{"compound": "AgCuPtZn", "space_group": "Pmm2, No. 25", "method": "PET-MAD-S 1.6 (machine-learned potential)", "lowest optical phonon at the zone centre (negative if imaginary) [cm⁻¹]": 66.30}
{"compound": "HfSeTe", "system": "chlorine-on-tellurium substitution in a sheet, 1 in 12", "method": "PBEsol", "remark": "doubtful", "work function [eV]": 4.75}
{"compound": "NbSSe", "space_group": "R3m", "system": "sheet, 1 layer", "method": "rev-vdW-DF2", "energy of formation [eV/atom]": -0.96}
{"compound": "B27 iron monoboride", "method": "PBE", "net moment [μB/atom]": 0.57, "measured": "saturation moment per atom 0.55 μB (beta-FeB type, 4 K, magnetometry)"}